Within PET-OMat-S (machine-learned potential), stannite-type Cu2HgSnSe4 (under biaxial strain of +2% in the (001) plane) is found to have a volume of 26 A^3/atom. As measured, unstrained Cu2HgSnSe4 (I-42m) has a volume of 24.25 Å³/atom (diffraction).
MgZn4STe4 (I-4m2) was studied in SevenNet-l3i5 (machine-learned potential), where its E_form equals -0.6 eV/atom.